According to r2SCAN, NaZnAs in P4/nmm has a bulk modulus of 44 GPa.
At the r2SCAN level, Ca2Pd4Ga3Ge in No. 115 shows an abs(CQ) for Ge of 31.8 MHz and a highest ν_NQR(Ge) of 5.31 MHz.
At the r²SCAN+rVV10 level, La6InTe5 in No. 12 shows a Drude plasma frequency of 3.25 eV, a vF,rms of 5.32 ×10⁵ m/s, a ρ·λ of 25.5 ×10⁻¹⁶ Ω m², a lowest free-carrier plasma energy of 3.14 eV, a largest principal plasma frequency of 3.35 eV and a product of resistivity and electron mean free path along the most favourable axis of 24.6 ×10⁻¹⁶ Ω m².
At the r2SCAN level, Hf2Ti3In3 in No. 71 shows a mean Bader atomic volume of hafnium of 19.9 Å^3, a mean Bader atomic volume of titanium of 14.5 Å^3 and a mean Bader atomic volume of indium of 25.6 Å^3.
At the r2SCAN level, AlAsO4 in No. 63 shows an atomic volume of 10.5 A^3/atom. In experiments on AlAsO4 (P3121), the volume is 13.68 Å³/atom (diffraction).
At the r2SCAN level, HfZrMoZn in No. 99 shows a minimum Hf–Mo interatomic distance of 2.84 angstrom, a minimum Zr–Mo interatomic distance of 2.86 angstrom and a minimum Hf–Zn interatomic distance of 2.90 angstrom.
At the r2SCAN level, ZrCoZn4 in Pmma shows a Vzz(Zr) of -1.98 ×10²¹ V/m², a ηQ(Zr) of 0.06, an abs(CQ) for Zr of 8.41 MHz, a highest ν_NQR(Zr) of 2.52 MHz, a Vzz(Co) of 4.59 ×10²¹ V/m² and a ηQ(Co) of 0.05.
According to r2SCAN, NbFeNi4 in F-43m has a ΔEf of -0.13 eV/atom.
According to r2SCAN, Hf2Pt9Au in No. 123 has an optical absorption per unit volume of a small spherical particle in water between 400 and 700 nm of 11 μm²/μm³ and an optical absorption per unit volume of a small spherical particle in water between 700 and 1350 nm of 4.2 μm²/μm³.
According to r2SCAN, Ir-193 Mossbauer data on FeRhIrPt in No. 47 has a δIS (Ir, rel. to Ir metal) of 0.24 mm/s.
At the r2SCAN level, TlRu2O8 in No. 12 shows an electronic density of states N(EF) with SO coupling of 0.60 per eV per atom.
According to r²SCAN+rVV10, C8H20N2NiO6 in No. 14 has a density of states effective mass for electrons of 14 m_0, an effective density of states in the conduction band at 300 K of 1.3e+21 per cm³, a gap to the next-higher conduction band in the same spin channel of 0.00 eV, an absolute energy difference between the majority- and minority-spin conduction band edges of 1.16 eV, a hole effective mass mp* of 8.9 m_0 and a hole density-of-states effective mass of 5.7 m_0.
At the r²SCAN shifted to the HSE06 gap level, RbNp3O9 in No. 6 shows an index of refraction at 589 nm for light polarized perpendicular to the ab-plane of 2.13, an index of refraction along a at a wavelength of 589 nm of 2.20 and a refractive index at 589 nm for light polarized along b of 2.28.
According to r²SCAN+rVV10, NaCa2PaSe4 in No. 10 has a ΔEf of -1.89 eV/atom.
According to r2SCAN, Nb3O7F in Cmmm has a ΔEf of -2.89 eV/atom.
According to r²SCAN+rVV10, La6PtTe5 in No. 12 has an atomic volume of 33.0 A^3/atom.
At the r²SCAN+rVV10 level, Cs2PaSnTe4 in No. 10 shows a m(Pa) of 0.98 μB.
According to r²SCAN with spin–orbit coupling, C6H12O4S in No. 4 has an energy separation of the spin-split valence bands of 0.00 meV and a magnitude of the conduction-band spin splitting of 0.00 meV.
At the r²SCAN+U shifted to the HSE06 gap level, Na3MgMn2O6 in P1 shows a static refractive index n(0) of 2.00, a high-frequency dielectric constant of 4.00, a 589 nm refractive index of 2.09, a long-wavelength birefringence of 0.203, a Δn(589 nm) of 0.236 and an absorption threshold for vertical transitions at α = 1 μm⁻¹ of 2.61 eV.
At the r2SCAN level, Hf2Ta5Co6 in R-3m shows a mean Bader atomic volume of hafnium of 14.4 Å^3, a mean Bader atomic volume of tantalum of 15.9 Å^3 and a mean Bader atomic volume of cobalt of 13.7 Å^3.
At the r²SCAN+U level, KPuCl5 in C2/c shows a number of 3p electrons per potassium atom in filled states of 6.0, a band center ε_3p − E_VBM of occupied K states of -11.54 eV, a number of 6d electrons per plutonium atom in filled states of 2.2, a number of 5f electrons per plutonium atom in filled states of 4.8, a band center ε_5f − E_VBM of occupied Pu states of -1.64 eV and a number of 3p electrons per chlorine atom in filled states of 5.4.
At the r²SCAN+rVV10 level, CsLaMnTe3 in Cmcm shows a band center ε_3d − E_VBM of occupied Mn states of -2.80 eV, a number of 5s electrons per tellurium atom in filled states of 1.8, a band center ε_5s − E_VBM of occupied Te states of -9.98 eV, a number of 5p electrons per tellurium atom in filled states of 4.8 and a band center ε_5p − E_VBM of occupied Te states of -1.45 eV.
At the r²SCAN+rVV10 level, C5H4Br13Cu5N in P-1 shows a convex hull distance ΔE_hull of 113 meV per atom, an E_coh of 3.55 eV/atom and a D_calc of 4.09 g cm⁻³.
According to r2SCAN, Mg4RhCu3 in No. 123 has a mean Bader effective charge QB of Mg of 1.56 e, a mean Bader effective charge QB of Rh of -2.23 e and a mean Bader effective charge QB of Cu of -1.34 e.